DFT results

orthorhombic La-In-Al compound La₃In₃Al₂ (Cmcm, No. 63) / DFT (r2SCAN) / second-order elastic constant C44: 27.2 GPa / second-order elastic constant C55: 55.9 GPa / second-order elastic constant C66: 38.9 GPa
orthorhombic Cs₂Pu₂Cl₇ (cesium plutonium chloride) (Cmmm, No. 65) / r2SCAN+U / average volume per atom: 34.3 Å³/atom
C4H4Br2CuN8O6 (P21/c) / r2SCAN+rVV10 / average volume per atom: 11.4 Å³/atom; vs experiment: volume 11.94 Å³/atom (298 K, diffraction)
orthorhombic Na₂Be₂Si₃O₉ (Pnma, No. 62) / r2SCAN with spin–orbit coupling / valence-band spin-splitting energy: 0.00 meV / spin-splitting coefficient αVB: 0.00 eV Å / conduction-band spin splitting Δc: 0.00 meV / CB spin-splitting coefficient α: 0.00 eV Å
hexagonal Hf₄GaC₂P (P6̄m2, No. 187) / DFT (r2SCAN) / EFG tensor eigenvalue Vzz for P: 0.00 ×10²¹ V/m²
orthorhombic Rh-Bi compound RhBi₂ (Pnnm, No. 58) / r2SCAN+rVV10 / interband ε2 at 3 eV: 25 / interband ε2 at 5 eV: 7.8
LiZn2InTe4 (I-42m) / r2SCAN+rVV10 / electron DOS mass mde: 0.17 m0 / effective density of states at the conduction band edge at 300 K: 1.8e+18 cm^-3 / gap to the next-higher conduction band: 0.61 eV / hole effective mass mh*: 0.60 m0 / mdh*: 1.7 m0 / valence band effective density of states Nv at 300 K: 5.6e+19 cm^-3
Sc2Fe5ZnB2 (P4/mbm) / DFT (r2SCAN) / mean Bader atomic volume of scandium: 9.8 Å^3 / mean Bader atomic volume of iron: 13.0 Å^3 / mean Bader atomic volume of zinc: 14.6 Å^3 / mean Bader atomic volume of boron: 10.0 Å^3
Nd2Ni2Al (Immm) / DFT (r2SCAN) / EFG tensor eigenvalue Vzz for Ni: 4.93 ×10²¹ V/m² / asymmetry parameter η of the Ni EFG tensor: 0.17 / size of the Ni NMR quadrupolar coupling CQ: 19.3 MHz / highest zero-field quadrupole resonance frequency of the Ni nuclei: 9.71 MHz / EFG tensor eigenvalue Vzz for Al: 1.61 ×10²¹ V/m² / asymmetry parameter η of the Al EFG tensor: 0.69
triclinic C₁₅H₁₄N₂O (P1̄, No. 2) / r2SCAN+rVV10 / 2p orbital population per N atom (occupied states): 3.9 / mean energy of the filled nitrogen 2p states measured from the valence band edge: -4.86 eV
monoclinic Fr₂RuO₂F₄ (C2/m, No. 12) / r2SCAN with spin–orbit coupling / valence-band spin-splitting energy: 0.00 meV / spin-splitting coefficient αVB: 0.00 eV Å / conduction-band spin splitting Δc: 0.00 meV / CB spin-splitting coefficient α: 0.00 eV Å
tetragonal W-Mo compound W₄Mo₃ (I4/mmm, No. 139) / DFT (r2SCAN) / bulk modulus: 299 GPa